## rock-salt MgS (Fm-3m)
r2SCAN results
formation energy from the elements: -1.69 eV per atom
measured: formation enthalpy -346 kJ/mol, or -1.79 eV/atom (298.15 K)

## Ba2GdNbO6 (I4/m)
PBE results
formation energy from the elements: -3.06 eV per atom

## FeB-type HfSi
r2SCAN+rVV10, corrected for spin-orbit coupling results
formation energy from the elements: -0.89 eV per atom
measured: formation enthalpy -34 kcal/mol (298 K, listed as formation energy)

## trirutile CoTa₂O₆
PBE0 results
formation energy from the elements: -2.68 eV per atom

## Bi6Cu3S10I (Pnma)
PBE+D3 results
formation energy from the elements: -0.36 eV per atom

## L12 FePd3 (Pm-3m)
r2SCAN+rVV10 results
formation energy from the elements: -0.15 eV per atom
measured: formation enthalpy -63.99 kJ/mol (high-temperature direct synthesis calorimetry)

## A15 V3Ir (Pm-3n)
HSEsol results
formation energy from the elements: -0.63 eV per atom

## L21 Ni₂HfAl
PET-OMat (a learned potential that was trained on PBE), at its own relaxed structure and not DFT's results
formation energy from the elements: -0.64 eV per atom
measured: formation enthalpy -232.8 kJ/mol (high-temperature direct synthesis calorimetry)